Q: What does r2SCAN+rVV10 give for tetragonal zinc indium tin arsenide (ZnIn$_2$SnAs$_4$) [I-42m, No. 121] (at 300 kelvin)?
A: The κ$_{lat}$ is 17 W/m-K, the κ$_{lat}$ without phonon-isotope scattering is 17 W/m-K, the lattice thermal conductivity κ$_L$ for 100 nm grains is 5.7 W/m-K, the lattice thermal diffusivity α$_L$ is 11 mm²/s, the volumetric specific heat at constant volume is 1.48 MJ/(m³ K) and the heat-capacity-weighted phonon–phonon linewidth in per cent of frequency is 1.2.

Q: What does r²SCAN give for hexagonal barium strontium yttrium oxide (BaSr$_2$Y$_6$O$_{12}$) [P-6, No. 174] (at 600 kelvin)?
A: The κ$_L$ along a is 1.4 W/m-K, the b-direction phonon thermal conductivity k$_{ph}$ is 1.4 W/m-K and the lattice thermal conductivity along the c axis is 2.6 W/m-K.

Task: estimate the r2SCAN+rVV10 result for orthorhombic Cu$_2$CdSiTe$_2$Se$_2$ [Fmm2, No. 42] (at 300 kelvin).
Answer: κ$_{lat}$ 3.2 W/m-K, κ$_{lat}$ without phonon-isotope scattering 3.3 W/m-K, lattice thermal conductivity κ$_L$ for 100 nm grains 1.7 W/m-K, lattice thermal diffusivity α$_L$ 2.0 mm²/s, volumetric specific heat at constant volume 1.58 MJ/(m³ K) and heat-capacity-weighted phonon–phonon linewidth in per cent of frequency 2.8

Task: estimate the r²SCAN result for orthorhombic zinc chromium nitride (Zn$_3$CrN$_4$) [Pmn2$_1$, No. 31] (at 600 kelvin).
Answer: κ$_L$ along a 13 W/m-K, b-direction phonon thermal conductivity k$_{ph}$ 12 W/m-K and lattice thermal conductivity along the c axis 13 W/m-K

Q: What does r2SCAN+rVV10 give for cristobalite-like GeSe$_2$ [I-42d, No. 122] (at 600 kelvin)?
A: The κ$_{lat}$ is 1.7 W/m-K, the κ$_{lat}$ without phonon-isotope scattering is 1.7 W/m-K, the lattice thermal conductivity κ$_L$ for 100 nm grains is 1.4 W/m-K, the lattice thermal diffusivity α$_L$ is 1.1 mm²/s, the volumetric specific heat at constant volume is 1.51 MJ/(m³ K) and the heat-capacity-weighted phonon–phonon linewidth in per cent of frequency is 2.2.

Task: estimate the r2SCAN+rVV10 result for SnS2 [R-3m] (at 300 K).
Answer: κ$_{lat}$ 10 W/m-K, κ$_{lat}$ without phonon-isotope scattering 10 W/m-K, lattice thermal conductivity κ$_L$ for 100 nm grains 6.4 W/m-K, lattice thermal diffusivity α$_L$ 6.3 mm²/s, volumetric specific heat at constant volume 1.63 MJ/(m³ K) and heat-capacity-weighted phonon–phonon linewidth in per cent of frequency 1.9
In the lab, SnS2 (P-3m1) shows a thermal conductivity of 3.45 W/(m K) (nanostructure, 16 nm, in the basal plane, 295 K, microfabricated thermoelectric measurement platform).

Task: estimate the r²SCAN result for tetragonal Al$_2$GeSe [I-42d, No. 122] (at 300 kelvin).
Answer: κ$_L$ along a 23 W/m-K, b-direction phonon thermal conductivity k$_{ph}$ 23 W/m-K and lattice thermal conductivity along the c axis 22 W/m-K

Task: estimate the r²SCAN result for inverse spinel MgIn$_2$O$_4$ [Imma, No. 74] (at 600 kelvin).
Answer: κ$_{lat}$ 8.8 W/m-K, κ$_{lat}$ without phonon-isotope scattering 8.8 W/m-K, lattice thermal conductivity κ$_L$ for 100 nm grains 5.0 W/m-K, lattice thermal diffusivity α$_L$ 2.8 mm²/s, volumetric specific heat at constant volume 3.09 MJ/(m³ K) and heat-capacity-weighted phonon–phonon linewidth in per cent of frequency 3.0

Q: What does r²SCAN give for orthorhombic magnesium gallium fluoride (MgGaF$_5$) [C222$_1$, No. 20] (at 600 kelvin)?
A: The κ$_L$ along a is 2.9 W/m-K, the b-direction phonon thermal conductivity k$_{ph}$ is 2.8 W/m-K and the lattice thermal conductivity along the c axis is 3.5 W/m-K.

Q: What does r2SCAN+rVV10 give for Cd2Zn2Te3Se [C2] (at 300 K)?
A: The κ$_{lat}$ is 4.6 W/m-K, the κ$_{lat}$ without phonon-isotope scattering is 4.7 W/m-K, the lattice thermal conductivity κ$_L$ for 100 nm grains is 2.3 W/m-K, the lattice thermal diffusivity α$_L$ is 3.4 mm²/s, the volumetric specific heat at constant volume is 1.35 MJ/(m³ K) and the heat-capacity-weighted phonon–phonon linewidth in per cent of frequency is 1.6.

Q: What does r2SCAN+rVV10 give for TeO2 [C2/c] (at 600 K)?
A: The κ$_L$ along a is 2.5 W/m-K, the b-direction phonon thermal conductivity k$_{ph}$ is 1.3 W/m-K and the lattice thermal conductivity along the c axis is 5.4 W/m-K.

Task: estimate the r2SCAN+rVV10 result for rhombohedral strontium bismuth selenide (SrBi$_2$Se$_4$) [R-3m, No. 166] (at 300 kelvin).
Answer: κ$_{lat}$ 2.2 W/m-K, κ$_{lat}$ without phonon-isotope scattering 2.2 W/m-K, lattice thermal conductivity κ$_L$ for 100 nm grains 1.6 W/m-K, lattice thermal diffusivity α$_L$ 1.6 mm²/s, volumetric specific heat at constant volume 1.37 MJ/(m³ K) and heat-capacity-weighted phonon–phonon linewidth in per cent of frequency 2.7

Q: What does r²SCAN give for monoclinic gold rhodium sulfide (AuRhS$_2$) [C2/c, No. 15] (at 600 kelvin)?
A: The κ$_L$ along a is 4.3 W/m-K, the b-direction phonon thermal conductivity k$_{ph}$ is 6.2 W/m-K and the lattice thermal conductivity along the c axis is 5.9 W/m-K.

Task: estimate the r2SCAN+rVV10 result for tetragonal cesium magnesium chloride (Cs$_3$Mg$_2$Cl$_7$) [I4/mmm, No. 139] (at 300 kelvin).
Answer: κ$_{lat}$ 1.2 W/m-K, κ$_{lat}$ without phonon-isotope scattering 1.2 W/m-K, lattice thermal conductivity κ$_L$ for 100 nm grains 1.0 W/m-K, lattice thermal diffusivity α$_L$ 0.86 mm²/s, volumetric specific heat at constant volume 1.39 MJ/(m³ K) and heat-capacity-weighted phonon–phonon linewidth in per cent of frequency 4.9

Task: estimate the r2SCAN+rVV10 result for orthorhombic strontium calcium magnesium phosphide (SrCaMgP$_2$) [Cmc2$_1$, No. 36] (at 600 kelvin).
Answer: κ$_{lat}$ 1.8 W/m-K, κ$_{lat}$ without phonon-isotope scattering 1.8 W/m-K, lattice thermal conductivity κ$_L$ for 100 nm grains 1.4 W/m-K, lattice thermal diffusivity α$_L$ 1.1 mm²/s, volumetric specific heat at constant volume 1.64 MJ/(m³ K) and heat-capacity-weighted phonon–phonon linewidth in per cent of frequency 3.5

Q: What does r²SCAN give for ZnTiTeO6 [P-31c] (at 600 K)?
A: The κ$_{lat}$ is 1.9 W/m-K, the κ$_{lat}$ without phonon-isotope scattering is 1.9 W/m-K, the lattice thermal conductivity κ$_L$ for 100 nm grains is 1.7 W/m-K, the lattice thermal diffusivity α$_L$ is 0.54 mm²/s, the volumetric specific heat at constant volume is 3.41 MJ/(m³ K) and the heat-capacity-weighted phonon–phonon linewidth in per cent of frequency is 6.6.

Q: What does r2SCAN+U give for orthorhombic magnesium nickel oxide (Mg$_2$NiO$_3$) [Immm, No. 71] (at 600 kelvin)?
A: The κ$_{lat}$ is 14 W/m-K, the κ$_{lat}$ without phonon-isotope scattering is 14 W/m-K, the lattice thermal conductivity κ$_L$ for 100 nm grains is 8.3 W/m-K, the lattice thermal diffusivity α$_L$ is 3.4 mm²/s, the volumetric specific heat at constant volume is 4.17 MJ/(m³ K) and the heat-capacity-weighted phonon–phonon linewidth in per cent of frequency is 2.4.

Task: estimate the r²SCAN result for Ca2SF2 [P-3m1] (at 600 K).
Answer: κ$_{lat}$ 3.2 W/m-K, κ$_{lat}$ without phonon-isotope scattering 3.2 W/m-K, lattice thermal conductivity κ$_L$ for 100 nm grains 2.8 W/m-K, lattice thermal diffusivity α$_L$ 1.4 mm²/s, volumetric specific heat at constant volume 2.33 MJ/(m³ K) and heat-capacity-weighted phonon–phonon linewidth in per cent of frequency 5.7

Q: What does r²SCAN give for zinc-blende InN (at 600 kelvin)?
A: The κ$_{lat}$ is 50 W/m-K, the κ$_{lat}$ without phonon-isotope scattering is 50 W/m-K, the lattice thermal conductivity κ$_L$ for 100 nm grains is 24 W/m-K, the lattice thermal diffusivity α$_L$ is 20 mm²/s, the volumetric specific heat at constant volume is 2.47 MJ/(m³ K) and the heat-capacity-weighted phonon–phonon linewidth in per cent of frequency is 0.58.

Task: estimate the r2SCAN+U result for Ruddlesden-Popper Sr$_3$Mn$_2$O$_7$ (at 300 kelvin).
Answer: κ$_{lat}$ 8.4 W/m-K, κ$_{lat}$ without phonon-isotope scattering 8.4 W/m-K, lattice thermal conductivity κ$_L$ for 100 nm grains 5.7 W/m-K, lattice thermal diffusivity α$_L$ 3.0 mm²/s, volumetric specific heat at constant volume 2.76 MJ/(m³ K) and heat-capacity-weighted phonon–phonon linewidth in per cent of frequency 2.1

Q: What does r2SCAN+U give for Ca2MnSbO6 [P-1] (at 300 K)?
A: The κ$_{lat}$ is 5.5 W/m-K, the κ$_{lat}$ without phonon-isotope scattering is 5.5 W/m-K, the lattice thermal conductivity κ$_L$ for 100 nm grains is 3.9 W/m-K, the lattice thermal diffusivity α$_L$ is 2.0 mm²/s, the volumetric specific heat at constant volume is 2.76 MJ/(m³ K) and the heat-capacity-weighted phonon–phonon linewidth in per cent of frequency is 2.0.

Q: What does r²SCAN give for orthorhombic cadmium zinc oxide (CdZn$_3$O$_4$) [Pmn2$_1$, No. 31] (at 300 kelvin)?
A: The κ$_{lat}$ is 12 W/m-K, the κ$_{lat}$ without phonon-isotope scattering is 13 W/m-K, the lattice thermal conductivity κ$_L$ for 100 nm grains is 7.0 W/m-K, the lattice thermal diffusivity α$_L$ is 4.7 mm²/s, the volumetric specific heat at constant volume is 2.64 MJ/(m³ K) and the heat-capacity-weighted phonon–phonon linewidth in per cent of frequency is 0.97.

Task: estimate the r²SCAN result for monoclinic Nd$_4$N$_2$Se$_3$ [C2/c, No. 15] (at 600 kelvin).
Answer: κ$_{lat}$ 1.1 W/m-K, κ$_{lat}$ without phonon-isotope scattering 1.1 W/m-K, lattice thermal conductivity κ$_L$ for 100 nm grains 0.95 W/m-K, lattice thermal diffusivity α$_L$ 0.66 mm²/s, volumetric specific heat at constant volume 1.67 MJ/(m³ K) and heat-capacity-weighted phonon–phonon linewidth in per cent of frequency 3.7

Q: What does r²SCAN give for monoclinic Mo-Al compound MoAl$_3$ [C2/m, No. 12] (at 600 kelvin) (remark: metallic, and in good metals electrons carry most of the heat; the lattice part leaves out scattering by electrons, so may be too high)?
A: The κ$_L$ along a is 5.5 W/m-K, the b-direction phonon thermal conductivity k$_{ph}$ is 6.8 W/m-K and the lattice thermal conductivity along the c axis is 5.2 W/m-K.

Task: estimate the r²SCAN result for trigonal calcium zinc nitride (CaZn$_2$N$_2$) [P-3m1, No. 164] (at 600 kelvin).
Answer: κ$_{lat}$ 4.6 W/m-K, κ$_{lat}$ without phonon-isotope scattering 4.6 W/m-K, lattice thermal conductivity κ$_L$ for 100 nm grains 3.4 W/m-K, lattice thermal diffusivity α$_L$ 1.4 mm²/s, volumetric specific heat at constant volume 3.22 MJ/(m³ K) and heat-capacity-weighted phonon–phonon linewidth in per cent of frequency 6.4

Task: estimate the r²SCAN result for monoclinic manganese titanium sulfide (Mn$_2$TiS$_4$) [C2/m, No. 12] (at 300 kelvin).
Answer: κ$_L$ along a 2.2 W/m-K, b-direction phonon thermal conductivity k$_{ph}$ 3.4 W/m-K and lattice thermal conductivity along the c axis 2.1 W/m-K

Q: What does r²SCAN give for NaNd2OsO6 [P21/c] (at 300 K)?
A: The κ$_L$ along a is 3.1 W/m-K, the b-direction phonon thermal conductivity k$_{ph}$ is 3.5 W/m-K and the lattice thermal conductivity along the c axis is 2.7 W/m-K.

Task: estimate the r2SCAN+U result for triclinic SrZnMn(PO$_4$)$_2$ [P-1, No. 2] (at 300 kelvin).
Answer: κ$_L$ along a 2.4 W/m-K, b-direction phonon thermal conductivity k$_{ph}$ 2.1 W/m-K and lattice thermal conductivity along the c axis 2.2 W/m-K

Q: What does r2SCAN+rVV10 give for monoclinic ZrTeS$_2$ [P2$_1$/m, No. 11] (at 600 kelvin)?
A: The κ$_{lat}$ is 3.1 W/m-K, the κ$_{lat}$ without phonon-isotope scattering is 3.2 W/m-K, the lattice thermal conductivity κ$_L$ for 100 nm grains is 2.3 W/m-K, the lattice thermal diffusivity α$_L$ is 1.8 mm²/s, the volumetric specific heat at constant volume is 1.74 MJ/(m³ K) and the heat-capacity-weighted phonon–phonon linewidth in per cent of frequency is 3.2.

Q: What does r²SCAN give for PdGeF6 [R-3] (at 600 K)?
A: The κ$_{lat}$ is 3.5 W/m-K, the κ$_{lat}$ without phonon-isotope scattering is 3.5 W/m-K, the lattice thermal conductivity κ$_L$ for 100 nm grains is 2.7 W/m-K, the lattice thermal diffusivity α$_L$ is 1.1 mm²/s, the volumetric specific heat at constant volume is 3.13 MJ/(m³ K) and the heat-capacity-weighted phonon–phonon linewidth in per cent of frequency is 5.6.

Task: estimate the r²SCAN result for MgAs2O6 [P-31m] (at 600 K).
Answer: κ$_L$ along a 11 W/m-K, b-direction phonon thermal conductivity k$_{ph}$ 11 W/m-K and lattice thermal conductivity along the c axis 4.4 W/m-K

Task: estimate the r2SCAN+rVV10 result for monoclinic niobium telluride (Nb$_2$Te$_3$) [C2/m, No. 12] (at 600 kelvin) (remark: metallic, and in good metals electrons carry most of the heat; the lattice part leaves out scattering by electrons, so may be too high).
Answer: κ$_L$ along a 0.96 W/m-K, b-direction phonon thermal conductivity k$_{ph}$ 1.7 W/m-K and lattice thermal conductivity along the c axis 1.5 W/m-K